Simulation summary

With DFT-PBEsol, we obtain for NbTaRuCo<sub>5</sub> (Pmm2) a density of electronic states g(E) within roughly 0.2 eV on either side of the Fermi level of 1.005 states/eV per atom.

Calculations on NaPSeTe (P3m1) (at 3 GPa) with DFT-PBEsol yield an a-axis lattice constant of 4.335 angstrom, a c of 6.965 angstrom, a theoretical density of 3.817 g/cc, a mean nearest-neighbour (NN) spacing of 2.508 angstrom, a minimum first-shell distance around Te of 2.376 angstrom and a first-shell Te bond distance (max.) of 2.376 angstrom.

Calculations on SnGeSe<sub>2</sub> (Pmc2<sub>1</sub>) with rVV10 yield a shear modulus (VRH average) of 15.30 GPa, an E<sub>Hill</sub> of 38.98 GPa and a Poisson's ratio (Hill) of 0.274.

With r2SCAN+rVV10, we obtain for copper(II) selenide (P4/nmm) a formation energy from the elements of -0.13 eV atom⁻¹. In the lab, CuSe (α, P63/mmc) shows a formation enthalpy of -39.5 kJ/mol (298.15 K, direct synthesis calorimetry).

With PET-OMAD-S (machine-learned potential), we obtain for Pd<sub>4</sub>GeSi (P-6) (-0.5% biaxial strain in the (0001) plane) a V/N of 14.3 Å^3/atom.

Calculations on 4H-SiC (P63mc) (-1.5% biaxial strain in the (10-10) plane) with Vashishta (force field) yield a total energy per atom referenced to zero strain of 6.285 meV per atom and a half-trace of the in-plane stress tensor (compression negative) of -6.587 GPa.

With DFT (LDA), we obtain for brucite MgH2O2 (P-3m1) a single-crystal elastic constant C13 of 23.23 GPa, a single-crystal elastic constant C33 of 112.8 GPa, a single-crystal elastic constant C44 of 37.10 GPa and a Poisson's ratio (Hill) of 0.216. As measured, MgH2O2 (P-3m1) has a C13 of 12 GPa (brucite, trigonal, single crystal, 300 K, Brillouin scattering), a C33 of 46.3 GPa (brucite, trigonal, single crystal, 300 K, Brillouin scattering) and a C44 of 21.7 GPa (brucite, trigonal, single crystal, 300 K, Brillouin scattering).

With PBEsol+D3(BJ), we obtain for 2H-aluminum phosphide a V/N of 20.0 Å^3/atom.